Calculated properties

When Co$_{2}$NiSi$_{6}$ (I4/mmm) (under biaxial strain of -1% in the (100) plane) is calculated with GFN1-xTB (tight binding), the cell volume per atom is 13.9 Å3/atom.
We ran PBE+U on CrF$_{7}$Na$_{2}$Ni (Imma) and found that its cell volume per atom is 13.0 Å3/atom. Experimentally, CrF7Na2Ni (Imma) has a volume of 12.37 Å³/atom (diffraction).
When silicon(IV) oxide (SiO$_{2}$) (P2$_{1}$2$_{1}$2$_{1}$) (under biaxial strain of +1.5% in the (100) plane) is calculated with DFT-PBE, the cell volume per atom is 15.8 Å3/atom. As measured, unstrained SiO2 (P212121) has a volume of 15.57 Å³/atom (diffraction).
When GaIn$_{5}$N$_{6}$ (P3m1) is calculated with PET-MAD-S 1.6 (machine-learned potential), the cell volume per atom is 14.9 Å3/atom.
When KLaNbO$_{6}$Ti (F-43m) is calculated with SevenNet-0 (machine-learned potential), the cell volume per atom is 12.8 Å3/atom.
When perovskite AlNTi$_{3}$ is calculated with DFT-r2SCAN, the cell volume per atom is 14.0 Å3/atom.
When C$_{3}$GeSi$_{3}$Sn (P3m1) (pressurized to 4 GPa) is calculated with GFN1-xTB (tight binding), the cell volume per atom is 13.5 Å3/atom.
When Al$_{3}$In$_{2}$Sb$_{5}$ (R3m) is calculated with PET-OMat-S (machine-learned potential), the cell volume per atom is 32.6 Å3/atom.
When AgCu$_{3}$O$_{2}$ (Cmce) (under biaxial strain of -2% in the (001) plane) is calculated with PET-OMAD-S (machine-learned potential), the cell volume per atom is 13.8 Å3/atom.
We ran DFT-PBE on AgCu$_{2}$Zr (Fm-3m) and found that its cell volume per atom is 15.9 Å3/atom.
When Ge$_{3}$Mo$_{2}$Si (Pm) (pressurized to 15 GPa) is calculated with PW91, the cell volume per atom is 14.6 Å3/atom.
We ran EAM (force field) on Co$_{2}$Cu$_{4}$PdPt (P4mm) (pressurized to 5 GPa) and found that its cell volume per atom is 12.0 Å3/atom.
We ran GFN1-xTB (tight binding) on AlGa$_{5}$P$_{6}$ (Cm) (under biaxial strain of +4.5% in the (001) plane) and found that its cell volume per atom is 23.5 Å3/atom.
We ran DFT (LDA) on GeO$_{4}$Si (Pc) and found that its cell volume per atom is 14.5 Å3/atom.
We ran DFT-PBE on SiSn (P-3m1) and found that its cell volume per atom is 27.6 Å3/atom.
When BaO$_{6}$SnSrZr (Pmmm) is calculated with MACE-MPA-0 (machine-learned potential), the cell volume per atom is 14.7 Å3/atom.
We ran MACE-MPA-0 (machine-learned potential) on Ge3HfTi2O9 (P4/mmm) and found that its cell volume per atom is 12.7 Å3/atom.
When Cl$_{2}$CuLi (P4/mmm) is calculated with DFT-PBE, the cell volume per atom is 16.9 Å3/atom.
We ran DFT-PBEsol on CSi4 (R-3m) and found that its cell volume per atom is 15.7 Å3/atom.
When Al$_{5}$Cu (Pmmn) (pressurized to 1.5 GPa) is calculated with DFT-r2SCAN, the cell volume per atom is 14.9 Å3/atom.
When Si$_{7}$Sn$_{5}$ (Cm) is calculated with DFT-PBEsol, the cell volume per atom is 25.5 Å3/atom.
When Zr3Ge3N8 (R3) (+0.8% biaxial strain in the (0001) plane) is calculated with SevenNet-l3i5 (machine-learned potential) (remark: doubtful: it relaxed to a cell whose proportions differ from the given one's by over 8%), the cell volume per atom is 13.0 Å3/atom.
We ran PET-MAD-S 1.6 (machine-learned potential) on α-titanium (P6$_{3}$/mmc) and found that its cell volume per atom is 17.4 Å3/atom. As measured, it has a volume of 17.66 Å³/atom (diffraction).
We ran DFT-PBEsol on Al$_{8}$TaTi$_{3}$ (Imm2) (under biaxial strain of +2% in the (010) plane) and found that its cell volume per atom is 16.0 Å3/atom.
When 3R-moly disulfide is calculated with GFN1-xTB (tight binding) (remark: doubtful: it relaxed to a cell whose proportions differ from the given one's by over 8%), the cell volume per atom is 17.8 Å3/atom. When MoS2 (R3m) is measured, the volume is 17.73 Å³/atom (diffraction).
When Ce$_{3}$HfO$_{8}$ (P4/mmm) (pressurized to 3 GPa) is calculated with DFT-PBE, the cell volume per atom is 12.7 Å3/atom.
We ran DFT-PBEsol on Ni$_{2}$RuSi$_{8}$Ti (Cmmm) (pressurized to 8 GPa) and found that its cell volume per atom is 13.4 Å3/atom.
When CrMo$_{3}$N$_{4}$ (C2/m) (pressurized to 10 GPa) is calculated with SevenNet-l3i5 (machine-learned potential), the cell volume per atom is 9.6 Å3/atom.
When NiSb$_{2}$Sn (R3m) is calculated with DFT-PBEsol, the cell volume per atom is 27.7 Å3/atom.
We ran DFT-PBEsol on Hf3ZrO8 (Pmm2) and found that its cell volume per atom is 11.0 Å3/atom.
When rutile vanadium(IV) oxide is calculated with DFT (LDA), the cell volume per atom is 9.3 Å3/atom. In the lab, it shows a volume of 9.77 Å³/atom (diffraction).
When K2ClBr (C2/m) is calculated with optB88-vdW, the cell volume per atom is 33.0 Å3/atom.